[DFT-PBE] AuGaTe2 [P4/nmm]: volume per atom = 24.9 Å³ per atom
[DFT-PBEsol] AgAl [No. 156]: volume per atom = 16.3 Å³ per atom [lab value: AgAl (R-3m): volume = 17.18 Å³/atom (diffraction)]
[PBE+D3(BJ)] GeSiO4 [No. 109]: volume per atom = 8.8 Å³ per atom
[DFT-r2SCAN] Th2P2SeS [No. 11], under 2 GPa: volume per atom = 22.2 Å³ per atom
[rigid-ion Morse (force field)] MgZn3O4 [Pmn21]: volume per atom = 11.7 Å³ per atom
[RPBE] RuCo2PdSi8 [No. 123]: volume per atom = 14.6 Å³ per atom
[GFN1-xTB (tight binding)] SnSiGe2 [No. 122]: volume per atom = 25.2 Å³ per atom
[DFT-PBE] Pb2GaSbO6 [P4/mmm], -1% biaxial strain in the (100) plane: volume per atom = 12.9 Å³ per atom